zincblende SnGe / SevenNet-l3i5 (machine-learned potential) / polycrystalline shear modulus in the Voigt-Reuss-Hill approximation: 15.55 GPa / E_VRH: 42.62 GPa / elastic stiffness constant C11: 73.63 GPa / elastic stiffness constant C12: 45.30 GPa / elastic stiffness constant C44: 16.56 GPa
Cr1 Ge2 Si2 W1 (space group Amm2), +2% biaxial strain in the (100) plane, other dimensions held / r2SCAN (remark: doubtful) / density of states within about 0.2 eV of the Fermi energy: 0.103 states/eV per atom
Al1 In1 N8 Sc6 (space group Pmmm), +0.75% uniaxial strain along [100] / PET-OMat-S+D3(BJ) (machine-learned potential) / total energy per atom referenced to zero strain: 0.701 meV atom⁻¹ / uniaxial stress (tension positive): 2.727 GPa
Cd1 S1 Se1 Zn1 (space group P3m1), -0.5% biaxial strain in the (0001) plane / HSE06@PBE / computed band gap: 2.0 eV; vs measured: Cd0.5Zn0.5S0.5Se0.5 (wurtzite, P63mc): band gap = 2.45 eV (film, 300 K, optical transmission)